DFT results

When a neutral Va_Zn center in ordered Mg0.5Zn0.5Se [R-3m, no. 166] (supercell size: 28 atoms, reference: pure elements) is calculated with MACE-MPA-0+D3(BJ) (machine-learned potential), the formation energy E_f is 2.0 eV.
We ran HSEsol on a (11-20) film of Y2ScAlO6 (about 8 Å thick, with S for the outermost O) and found that its ionization potential (IP) is 8.0 eV.
We ran PBE+D4 on LuAlO3 (11-20) [R3c, no. 161] (5.2 Å thin film) and found that its ionization potential (IP) is 6.0 eV.
We ran LAK on SnPbSi2CGe3 [Pm, no. 6] and found that its DOS near E_F (about ±0.4 eV) is 0.098 states/eV per atom.
We ran SevenNet-l3i5+D3(BJ) (machine-learned potential) on hexagonal-diamond Ge (11-20) [P63/mmc, no. 194] (hydrogen-terminated film, 8.0 Å thick) and found that its surface formation energy with respect to the bulk and H2 molecules is 0.592 J/m^2.
When the (11-20) surface of GaAlNAs [P3m1] (5.3 Å film) is calculated with DFT-PBEsol, the electron affinity is 4.6 eV.
Measurements on Fe (Im-3m) find a longitudinal speed of sound of 5957 m/s (293 K). Measurements on Fe (phase not stated) find a Debye temperature of 477 K (from elastic constants, 0 K limit). Measurements on Fe (α, Im-3m) find a transverse speed of sound of 3.24 km/s (298 K). When Fe [Fm-3m, no. 225] is calculated with EAM (force field), the polycrystalline longitudinal sound velocity is 4.235 km/s, the polycrystalline transverse sound velocity is 1.922 km/s and the Θ_D (elastic) is 282.2 K.
When KTiPBr2 [P-6m2] is calculated with DFT-PBEsol, the unit-cell parameter a is 4.163 angstrom, the cell parameter along the c axis is 9.223 angstrom, the mass per unit volume is 3.333 g/cc, the nearest-neighbor distance averaged over all atoms is 2.621 angstrom and the K–neighbour distance averaged over the 6 closest atoms is 3.151 angstrom.
We ran DFT (LDA) on Ge2BiSbTe5 [R3m, no. 160] and found that its G_Hill is 19.29 GPa, its isotropic Young's modulus in the Voigt–Reuss–Hill (VRH) scheme is 49.55 GPa, its C11 is 78.69 GPa and its C12 is 25.05 GPa.
When Mg3Zn2CdS3Se3 [P31m, no. 157] is calculated with SevenNet-l3i5+D3(BJ) (machine-learned potential), the G_Hill is 16.31 GPa, the isotropic Young's modulus in the Voigt–Reuss–Hill (VRH) scheme is 44.72 GPa, the highest Gamma-point phonon wavenumber of the calculated cell is 343.1 1/cm, the ΔE_mix vs. P3m1 MgCdSSe and P3m1 MgZnSSe is -4.045 meV atom⁻¹, the isotropic Poisson ratio (VRH) is 0.371 and the polycrystalline longitudinal sound velocity is 4.562 km/s.
When a Bi_Te center (next to 3 Cd and 1 Mg) in ordered Mg0.5Cd0.5Te [P3m1, no. 156] (site fraction 1/18) is calculated with DFT-PBEsol, the ΔE_sub is 2.1 eV.
When thortveitite-type Mg2As2O7 (1 1 0) (10.2 Å thin film) is calculated with r²SCAN+rVV10 (remark: doubtful: it includes the strain energy of another functional's geometry), the surface energy is 0.7 J/m^2.
When ordered RuGa0.5Al0.5 (1 1 0) [P4/mmm, no. 123] (4.2 Å thin film) is calculated with WC (remark: doubtful: it includes the strain energy of another functional's geometry), the surface energy is 2.3 J/m^2.
When Zn2GaAl3O8 [R-3m, no. 166] is calculated with DFT-PBE, the unit-cell parameter a is 5.811 angstrom and the cell parameter along the c axis is 14.40 angstrom.
When Cu2GeSe3 (0 1 0) [Cc, no. 9] (11.8 Å thin film) is calculated with SCAN, the ionization potential (IP) is 5.1 eV.
We ran WC on CoAg (11-20) [R-3m, no. 166] (9.5 Å thin film) (remark: doubtful: it includes the strain energy of another functional's geometry) and found that its surface energy is 1.5 J/m^2.
Experiment gives W (Im-3m) a volume of 15.85 Å³/atom (diffraction). We ran PET-OMat-S (machine-learned potential) on bcc W and found that its atomic volume is 16 A^3/atom.
We ran DFT-PBEsol on an In_Si center in MnSiN2 [Pna21, no. 33] (site fraction 1/8) and found that its ΔE_sub is 4.1 eV.
Experimentally, HfO2 (monoclinic, P21/c) has a smallest direct gap of 5.61 eV (powder, 300 K, diffuse reflectance). When rutile HfO2 is calculated with DFT-PBE, the calculated minimum direct band gap is 4.121 eV.
When a sheet of Bi2Sb2Se3Te3 [Cm] (2 layers) is calculated with PBE+D3(BJ), the cleavage energy is 0.4 J/m^2.
We ran PBE+D3 on CaCdF4 (1 0 0) [Pmmn, no. 59] (3.9 Å thin film) and found that its ionization potential (IP) is 7.4 eV.
We ran rev-vdW-DF2 on a sheet of Fe2PCl [P4mm] (1 layer) and found that its formation energy from the elements is -0.1 eV atom⁻¹.
We ran DFT-HSE06 on Ge5SSeTe3 [Cm] and found that its calculated minimum direct band gap is 0.974 eV.
We ran DFT-PBEsol on ordered Ga1.5Al0.5O3 [R3, no. 146] and found that its atomic volume is 9 A^3/atom.
We ran PET-OMat-S (machine-learned potential) on ordered Sn0.25Ge0.375Si0.375 [Cm, no. 8] and found that its formation energy from the elements is 0.1 eV atom⁻¹.
When a neutral Ir interstitial in RuIrBr6 [P-31m] (24-atom cell, from the pure elements) is calculated with PBE+D3(BJ), the formation energy E_f is 3.3 eV.
We ran DFT-HSE06 on a neutral P-on-In antisite (site 3 of 4) in In4Ga3P6As [Cm] (28-atom cell) and found that its calculated largest gap near E_F is 0.549 eV and its calculated E_LUMO − E_HOMO is 0.481 eV.
We ran DFT-PBE on NaInSi2O6 clinopyroxene and found that its formation energy from the elements is -2.4 eV atom⁻¹.
We ran DFT-r2SCAN on Fe3NiP2 (1 0 0) [Pmn21, no. 31] (3.5 Å thin film) and found that its WF is 4.5 eV.
When a Bi_Ti center in cubic SrTiO3 (dopant: Bi, 12.5%) is calculated with DFT-PBE, the unit-cell parameter a is 3.996 angstrom, the average bond length at the dopant site (6 nearest neighbors) is 2.128 angstrom and the ΔV/V (per-atom volumes) is 4.517 %.
We ran AM05 on a (10-10) film of SnCu (about 7 Å thick, with Bi for the outermost Sn) and found that its WF is 4.3 eV.
When ordered Si0.5Ge0.5 (0001) [R-3m, no. 166] (hydrogen-terminated film, 6.5 Å thick) is calculated with DFT (LDA), the ionization potential (IP) is 4.9 eV.